Computed values

Compound, Symmetry, System, experiment, Method, Remark, Result
zinc bismuth fluoride (ZnBiF6), R-3, +1.2% [0001] uniaxial strain, -, GGA-PBEsol, -, "density of states within about 0.2 eV of the Fermi level 0.246 states/eV per atom; energy relative to the unstrained cell 0.484 meV/atom; uniaxial stress, positive in tension 0.397 GPa"
intermetallic AgAu4Pd, P-6m2, -, -, GGA-PBE, -, density of states within about 0.2 eV of the Fermi level 0.341 states/eV per atom
cobalt monoboride, Pnma, -, -, GGA-PBE, doubtful, density of states within about 0.2 eV of the Fermi level 0.173 states/eV per atom
ordered Ge0.5SiSn0.5C, Cm, -, -, GGA-PBEsol, -, density of states within about 0.2 eV of the Fermi level 0.119 states/eV per atom
fcc iridium, Fm-3m, -, "shear modulus 209 GPa (fcc), Young's modulus 524 GPa (fcc), C11 596 GPa (0 K), C12 242 GPa (single crystal, 300 K), C44 270 GPa (0 K)", GGA-PBE, -, density of states within about 0.2 eV of the Fermi level 0.975 states/eV per atom; shear modulus (Hill average) 221.6 GPa; Young's modulus (Hill average) 548.7 GPa; elastic constant C11 587.1 GPa; elastic constant C12 230.3 GPa; elastic constant C44 256.2 GPa
intermetallic IrCo2Ni, P4/mmm, at a pressure of 12 GPa, -, GGA-PBE, -, density of states within about 0.2 eV of the Fermi level 1.501 states/eV per atom; mean Fermi velocity 2.636 10⁵ m/s; spin polarisation near the Fermi level -31.07 %; largest spin moment on one atom 1.404 μB
titanium molybdenum telluride (TiMoTe4), P-6m2, +0.75% shear deformation between [1-100] and [11-20], -, rev-vdW-DF2, -, density of states within about 0.2 eV of the Fermi level 0.339 states/eV per atom; energy relative to the unstrained cell 0.137 meV/atom; shear stress 0.220 GPa
KCaWNbO6, F-43m, -, -, DFT-LDA, -, density of states within about 0.2 eV of the Fermi level 0.220 states/eV per atom
SnCdTe2, R-3m, +3.38% shear strain between [0001] and [11-20], -, RPBE, -, density of states within about 0.2 eV of the Fermi level 0.234 states/eV per atom; mean Fermi velocity 6.152 10⁵ m/s
lead ferrotantalate, P4/mmm, +3.6% shear deformation between [110] and [001], "unstrained Pb2FeTaO6 (alloy, R3m): ordered moment 3.08 μB (for Fe, 10 K, neutron powder diffraction)", GGA-PBEsol, not the ground state, density of states within about 0.2 eV of the Fermi level 0.306 states/eV per atom; spin polarisation near the Fermi level -45.84 %; largest spin moment on one atom 3.254 μB; energy relative to the unstrained cell 3.599 meV/atom; shear stress 2.604 GPa
MoCo2B4, Immm, "+3% biaxial strain in the (010) plane, other dimensions held", -, r²SCAN, -, density of states within about 0.2 eV of the Fermi level 0.272 states/eV per atom
intermetallic Ta2WRu, P4/mmm, -3% [110] uniaxial strain, -, DFT-LDA, -, density of states within about 0.2 eV of the Fermi level 0.442 states/eV per atom
ordered Si2.5Ge0.5C2, Imm2, (001)-plane biaxial strain: -2.25%, -, r²SCAN, -, "density of states within about 0.2 eV of the Fermi level 0.086 states/eV per atom; mean in-plane stress, positive in tension -8.455 GPa"
yttrium ruthenium silicide (YRu3Si2), P6/mmm, (11-20)-plane biaxial strain: -1%, -, GGA-PBEsol, -, "density of states within about 0.2 eV of the Fermi level 0.885 states/eV per atom; energy relative to the unstrained cell 3.326 meV/atom; mean in-plane stress, positive in tension -3.520 GPa"
intermetallic Bi2Cd, I4/mmm, -, -, PBE+D3(BJ), -, density of states within about 0.2 eV of the Fermi level 0.568 states/eV per atom
delta2-molybdenum mononitride, -, "biaxially strained by +1% in the (0001) plane, cell otherwise fixed", -, GGA-PBEsol, -, "density of states within about 0.2 eV of the Fermi level 0.472 states/eV per atom; mean Fermi velocity 6.877 10⁵ m/s; energy relative to the unstrained cell 4.821 meV/atom; mean in-plane stress, positive in tension 7.917 GPa"